CMoW (space group I-4m2) by DFT (r2SCAN) -> energy of formation -0.06 eV/atom
CaIrSi<sub>3</sub> (space group I4mm) by DFT (PBEsol) -> density 6.150 g/cm³, mean distance to the nearest neighbour 2.494 Å, lattice constant a 4.168 Å, lattice constant c 9.842 Å, mean distance from the Ca site to its 17 nearest neighbours 3.219 Å; vs experiment: a = 4.183, c = 9.873 Å (tetragonal, noncentrosymmetric CeRhSi3 type, 100 K, synchrotron powder XRD)
B2 RuZr (space group Pm-3m), biaxial ε<sub>∥</sub> = -1.5%, (001) plane by PET-MAD-S 1.6 (machine-learned potential) -> energy relative to the unstrained cell 7.529 meV/atom, mean in-plane stress, positive in tension -4.724 GPa
MgO<sub>2</sub>Zn (space group P3m1), biaxial ε<sub>∥</sub> = -1%, (0001) plane by DFT (PBEsol) -> calculated band gap 1.73 eV; vs experiment: Mg0.5Zn0.5O (alloy): band gap = 4.5 eV (film, metastable solid solution)